At the r2SCAN level, a Fe-for-Al substitution (site 2 of 2) in Sc9Al3N2 (P-3m1) (1 in 6) shows a density of states within about 0.4 eV of the Fermi level of 0.695 states/eV per atom, a spin polarisation near the Fermi level of -14.84 %, a net spin moment of the cell of 0.428 μB and a largest spin moment on one atom of 3.120 μB.

According to PBEsol+DMFT, Re substituting for Mo (site 2 of 2) in alpha-NiMoO4 (C2/m) (1 in 4) has a largest lasting moment of a d shell in the paramagnet of 1.838 μB and a largest instantaneous moment of a d shell of 1.892 μB.

At the r2SCAN level, the (001) surface of Pd2InSb (P21/c) (9.2 Å film) shows a surface energy of 1.19 J/m2.

According to HSE06, a Rb-for-Sr substitution in Sr2SnO4 (Cmce) (1 in 8) has a calculated widest gap near the Fermi level of 2.203 eV, a calculated gap between filled and empty levels of 2.203 eV, a net spin moment of the cell of 1 μB and a largest spin moment on one atom of 0.633 μB. As measured, undoped Sr2SnO4 (Cmce) has an optical gap of 4.6 eV (roughly, at an unstated temperature, by optical absorption).

According to PBEsol, La6In2GaGe (F222) (remark: doubtful: the cell and its end members may not have kept one structure) has an energy of mixing from La3InGa and La3InGe in the Fmmm structure of -3.04 meV/atom.

According to HSE06, W2Mo2Ru10AgIr (Imm2) has a calculated band gap of 0.00 eV.

At the r²SCAN+rVV10 level, YbTl3 (Pm-3m) shows a formation energy of -0.37 eV/atom. When it is measured, the formation enthalpy is -26.21 kcal/mol (AuCu3 type, 298 K, DTA).

According to LDA, the (110) surface of B2 BeCu (9.4 Å film) has a work function of 5.37 eV.

At the SG4 level, a neutral N interstitial in Ta4CN (C2/m) (36-atom cell) shows a density of states within about 0.4 eV of the Fermi level of 0.358 states/eV per atom.

At the HSE06 level, a neutral Au-on-Sn antisite defect (site 1 of 3) in AuSn4Sb3 (Pmn2_1) (32-atom cell) shows a density of states within about 0.4 eV of the Fermi level of 0.155 states/eV per atom.

At the r2SCAN level, the (010) surface of Sc2Fe2CSn2 (C2/m) (6.7 Å film) shows a mean distance to the nearest neighbour of 2.174 Å, a distance between the film's outermost nuclei of 5.426 Å and a shortest distance between two atoms of 1.818 Å.

According to vdW-DF2, Pb substituting for Al (next to 4 Pt) in Pt2CuAl3 (P-4m2) (1 in 12) has a density of states within about 0.4 eV of the Fermi level of 0.391 states/eV per atom.